Within PET-OMAD-S (machine-learned potential), SrSn5 (P6/mmm) is found to have a volume of 27.6 Å³ per atom. Ge2C (I-4m2) was studied in DFT (PBEsol), where its volume equals 15.0 Å³ per atom. Ag2NiCu (P4/mmm) was studied in DFT (PBEsol), where its volume equals 13.7 Å³ per atom. beta-InSe (P63/mmc) (+0.5% uniaxial strain along [11-20]) was studied in PET-OMAD-S+D3(BJ) (machine-learned potential), where its volume equals 27.6 Å³ per atom. Ca2SnSeS2 (C2) was studied in DFT-LDA, where its volume equals 23.3 Å³ per atom. Ni3C (R-3c) (-1% biaxial strain in the (10-10) plane) was studied in HSEsol, where its volume equals 9.2 Å³ per atom. Cs3Bi3Te2SSe3 (Cm) was studied in DFT (PBEsol), where its volume equals 34.7 Å³ per atom. VWC (P31m) was studied in r2SCAN+SOC, where its volume equals 11.6 Å³ per atom. MgAg2SiSe4 (I-42m) (-3% uniaxial strain along [001]) was studied in N12-SX, where its volume equals 25.0 Å³ per atom. Ba2FeO3 (Immm) was studied in hybrid DFT (HSE06) (remark: doubtful), where its volume equals 17.5 Å³ per atom. Measurements on unstrained WCo3 (P63/mmc) find a volume of 11.69 Å³/atom (diffraction). D019 WCo3 (-2% uniaxial strain along [0001]) was studied in r2SCAN+rVV10, where its volume equals 11.1 Å³ per atom. Within r2SCAN+SOC, Ti5MoN6 (P-3m1) is found to have a volume of 9.6 Å³ per atom. Ag2AuCoO4 (Pm) was studied in r2SCANh (remark: doubtful: it relaxed to a cell whose proportions differ from the given one's by over 8%), where its volume equals 14.3 Å³ per atom. TaW5 (Cmmm) (-2.4% uniaxial strain along [001]) was studied in EAM (force field), where its volume equals 16.0 Å³ per atom. ordered Ge0.5Sn0.5 (Pmna) was studied in hybrid DFT (HSE06), where its volume equals 28.7 Å³ per atom. TaNbCo2Si2 (P-4m2) was studied in M06-SX, where its volume equals 14.4 Å³ per atom.